We ran PBE on trigonal Al2NP (P3m1, #156) and found that its cell volume per atom is 15.4 Å³/atom.
We ran LDA on rhombohedral PbS3Sn (R3m, #160) (remark: without LO-TO splitting) and found that its highest-frequency Γ mode without LO–TO splitting is 309 cm^-1.
We ran PBE+D3(BJ) on CdI2-type nickel(IV) oxide (+1.5% biaxial strain in (0001), no Poisson relaxation) (remark: without LO-TO splitting) and found that its highest-frequency Γ mode without LO–TO splitting is 613 cm^-1.
We ran PET-OMat-S (machine-learned potential) on cubic AlMnNiSn (F-43m, #216) and found that its stiffness matrix element C11 is 47.05 GPa, its stiffness matrix element C12 is 105.3 GPa and its stiffness matrix element C44 is 23.32 GPa.
We ran PET-OMAD-S+D3(BJ) (machine-learned potential) on tetragonal titanium(IV) oxide (P4_2/nmc, #137) and found that its cell volume per atom is 9.4 Å³/atom. When TiO2 (P42/mnm) is measured, the volume is 10.39 Å³/atom (300 K, diffraction).
When K2MoCl6 (Fm-3m) (+2.25% biaxial strain in the (111) plane, other dimensions held) is calculated with PBEsol, the mean NN distance is 2.608 Å, the shortest Mo–X distance (X in the first shell) is 2.369 Å and the maximum distance from Mo to its first-shell neighbors is 2.369 Å.
We ran PBEsol on cubic AgTi3 (Pm-3m, #221) and found that its mass per unit volume is 6.370 g/cm³, its mean NN distance is 2.851 Å, its unit-cell parameter a is 4.032 Å and its avg. NN distance at the Ti site (12 neighbors) is 2.851 Å.
We ran PET-OMat-S (machine-learned potential) on cubic GaLiLu4S8 (F-43m, #216) and found that its Voigt–Reuss–Hill shear modulus is 25.26 GPa, its Young's modulus (Voigt–Reuss–Hill average) is 65.81 GPa, its stiffness matrix element C11 is 84.59 GPa, its stiffness matrix element C12 is 41.06 GPa and its stiffness matrix element C44 is 27.90 GPa.
We ran PBE on rhombohedral GeMg2O6Si (R3, #146) and found that its cell volume per atom is 9.7 Å³/atom.
We ran vdW-DF-cx on rhombohedral IrNiRu2Si8 (R3m, #160) (at 5 GPa) and found that its mean density of states in a window of roughly ±0.4 eV centred on EF is 0.376 states/eV per atom.
When Ni3Sn4 (C2/m) (-3% biaxial strain in the (100) plane) is calculated with PBEsol, the maximum distance from Ni to its first-shell neighbors is 2.809 Å and the out-of-plane strain ε⊥ for the (100) orientation is 3.338 %.
We ran GFN1-xTB (tight binding) on a sheet of W2MoS3Se3 (+1% biaxial strain in its plane) (remark: doubtful) and found that its hole effective mass mh* harmonically averaged over directions is 1.526 m₀.
We ran PBE on orthorhombic iron orthovanadate (Cmmm, #65) (at 15 GPa) and found that its net magnetic moment μ is 0.25 μB per atom.
We ran r2SCAN on monoclinic Ni3PtSi4 (Pm, #6) (-1.5% strain applied along the [010] axis) and found that its mean density of states in a window of roughly ±0.2 eV centred on EF is 0.293 states/eV per atom.
When high quartz (silicon(IV) oxide) is calculated with LDA, the cell volume per atom is 13.4 Å³/atom. As measured, it has a volume of 13.23 Å³/atom (diffraction).
We ran PBE+D4 on trigonal In3P2Sb (P3m1, #156) and found that its incompressibility is 54 GPa.